According to optB88-vdW, bromotrifluoromethane (CBrF3) [Cmc21, #36] has a computed E_g (direct) of 4.438 eV.
According to WC, RhRuZr4 [P4/mmm, #123] has a mean density of states in a window of roughly ±0.2 eV centred on E_F of 0.786 states/eV per atom.
According to MACE-MPA-0 (machine-learned potential), TbNaS2 [R-3m, #166] has a volume per atom of 23.4 Å3/atom.
At the PBEsol+D3(BJ) level, cubic LaAlO3 [Pm-3m] (+1% biaxial strain in the (001) plane) shows a computed E_g (direct) of 3.402 eV. In experiments on unstrained LaAlO3 (R-3c), the band gap is 5.6 eV (single crystal, optical measurement).
According to r2SCAN, PtCo3 [Pm-3m] (-0.8% biaxial strain in the (110) plane) has a magnetization M of 1.55 μB per atom.
According to MACE-MPA-0 (machine-learned potential), Mg3ZnS4 [P-43m, #215] has a volume per atom of 25.3 Å3/atom.
At the rSCAN level, AlAuMg2Te4 [I-42m, #121] (remark: doubtful: it includes the strain energy of another functional's geometry) shows a formation energy per atom of -0.69 eV atom⁻¹.
According to HSE03, VZr2S2Se4 [P3m1, #156] has a largest local spin magnetic moment μ_spin of 1.831 μB.
According to CAM-B3LYP, MgV2O2F8 [C2/m] (+1% biaxial strain in the (001) plane) has a computed E_g (direct) of 8.864 eV.
At the PBEsol level, InPF6 [R-3, #148] shows a conduction-band effective mass of 0.70 mₑ.
According to r²SCAN+D3(BJ), trifluoroiodomethane (CIF3) [Cmc21, #36] has a formation energy per atom of -1.37 eV atom⁻¹.
According to MACE-MPA-0 (machine-learned potential), CoRh5 [P-3m1, #164] has an elastic stiffness coefficient c44 of 122.2 GPa, a VRH Poisson's ratio of 0.281, a longitudinal sound speed in the polycrystalline material of 6.277 km s⁻¹, an aggregate shear-wave velocity V_S of 3.464 km s⁻¹ and a Debye temperature Θ_D from the average sound velocity of 479.0 K.
According to rVV10, W4Te7S [Pm] has a mean density of states in a window of roughly ±0.4 eV centred on E_F of 0.294 states/eV per atom.
According to vdW-DF-cx, InPd4Sn [Cmmm, #65] (remark: doubtful: it includes the strain energy of another functional's geometry) has a formation energy per atom of -0.42 eV atom⁻¹.
At the PBEsol level, NiMnTe [R3m, #160] shows a volume per atom of 17.1 Å3/atom.
According to HSE06, Pd5Mn [Amm2, #38] (+1.5% uniaxial deformation along [100]) has a computed E_gap of 0.00 eV.